Benchmark for C22F14 (C2/m)

### Volume
| source | value | notes |
|---|---|---|
| rVV10 | 12.16 Å³/atom | calculated |
| optPBE-vdW | 12.32 Å³/atom | calculated |
| HSE06+D3 | 12.68 Å³/atom | calculated |
| r2SCAN+D3(BJ) | 12.09 Å³/atom | calculated |
| DFT (LDA) | 11.34 Å³/atom | calculated |
| r2SCAN+rVV10 | 11.79 Å³/atom | calculated |
| PET-MAD-S 1.6+D3(BJ) (machine-learned potential) | 12.34 Å³/atom | calculated |
| PET-OMAD-S+D3(BJ) (machine-learned potential) | 12.79 Å³/atom | calculated |
| experiment | 12.50 Å³/atom | diffraction |